Calculated properties

Q: What does r2SCAN+rVV10 give for rhombohedral Y8PtAs3Te4 [No. 166]?
A: The ΔEf is -1.7 eV per atom.

Task: estimate the DFT-r2SCAN result for monoclinic ordered Hf1.5Zr0.5N [No. 12].
Answer: ΔEf -1.4 eV per atom

Q: What does DFT-r2SCAN give for sperrylite (PtAs2)?
A: The ΔEf is -0.6 eV per atom.
As measured, it has a formation enthalpy of -176 kJ/mol (give or take 0.051, at 298 K, from decomposition pressures by torsion effusion).

Task: estimate the DFT-r2SCAN result for hexagonal LaIr2Zn3 [No. 191].
Answer: ΔEf -0.6 eV per atom

Q: What does DFT-r2SCAN give for tetragonal MnNi12Sn3 [No. 123]?
A: The ΔEf is -0.1 eV per atom.

Task: estimate the r2SCAN+U result for triclinic FeZrF6 [No. 2].
Answer: ΔEf -3.5 eV per atom

Task: estimate the r2SCAN+rVV10 result for monoclinic RbTlNbBr6 [No. 15].
Answer: ΔEf -1.2 eV per atom

Q: What does r2SCAN+U give for triclinic Mn6TiO12 [No. 2]?
A: The ΔEf is -2.1 eV per atom.

Task: estimate the DFT-r2SCAN result for hexagonal ScZr5 [No. 189].
Answer: ΔEf 0.0 eV per atom

Task: estimate the DFT-r2SCAN result for tetragonal LaIr2Zn2 [No. 123].
Answer: ΔEf -0.6 eV per atom

Q: What does DFT-r2SCAN give for Mg6Rh5Zn [Immm]?
A: The ΔEf is -0.5 eV per atom.

Q: What does DFT-r2SCAN give for Mg2Rh5GaSi2 [P4/mbm]?
A: The ΔEf is -0.8 eV per atom.

Q: What does r2SCAN+rVV10 give for monoclinic CsNbS3 [No. 11]?
A: The ΔEf is -1.3 eV per atom.

Task: estimate the DFT-r2SCAN result for monoclinic Cu2Ga3 [No. 15].
Answer: ΔEf 0.0 eV per atom

Q: What does DFT-r2SCAN give for Ca2Ni12Cu5 [R-3m]?
A: The ΔEf is 0.0 eV per atom.

Q: What does r2SCAN+rVV10 give for GaAl2SnSe6 [C2/c]?
A: The ΔEf is -0.7 eV per atom.

Q: What does DFT-r2SCAN give for monoclinic Y4AlSiO8N [No. 14]?
A: The ΔEf is -3.4 eV per atom.

Task: estimate the r2SCAN+rVV10 result for KLiCdSe2 [P3m1].
Answer: ΔEf -1.2 eV per atom

Q: What does DFT-r2SCAN give for Ca6Ag5In [Cmmm]?
A: The ΔEf is -0.3 eV per atom.

Q: What does r2SCAN+rVV10 give for cubic BaSr2F [No. 227]?
A: The ΔEf is -1.5 eV per atom.

Q: What does DFT-r2SCAN give for monoclinic BaAcF5 [No. 15]?
A: The ΔEf is -4.4 eV per atom.

Q: What does DFT-r2SCAN give for ZrCuSiAs-type LaMnAsO [P4/nmm]?
A: The ΔEf is -2.2 eV per atom.

Task: estimate the r2SCAN+U result for monoclinic Zn2MnSbO6 [No. 11].
Answer: ΔEf -1.7 eV per atom

Q: What does r2SCAN+rVV10 give for Ba2CeS4 [Pbam]?
A: The ΔEf is -2.3 eV per atom.

Task: estimate the r2SCAN+rVV10 result for C13H11NO5S [P-1].
Answer: ΔEf -0.3 eV per atom

Task: estimate the DFT-r2SCAN result for monoclinic PdRhTe [No. 11].
Answer: ΔEf -0.3 eV per atom

Q: What does DFT-r2SCAN give for monoclinic Hg3O2Cl2 [No. 14]?
A: The ΔEf is -0.6 eV per atom.

Task: estimate the DFT-r2SCAN result for BaMoN3 [C2/m].
Answer: ΔEf -0.7 eV per atom

Q: What does DFT-r2SCAN give for Ag2PSe3 [P212121]?
A: The ΔEf is -0.2 eV per atom.

Task: estimate the DFT-r2SCAN result for tetragonal FeCoPd2 [No. 123].
Answer: ΔEf -0.1 eV per atom

Q: What does DFT-r2SCAN give for WMoCr14 [P4/mmm]?
A: The ΔEf is 0.1 eV per atom.

Task: estimate the r2SCAN+U result for triclinic CoMnO4 [No. 2].
Answer: ΔEf -1.3 eV per atom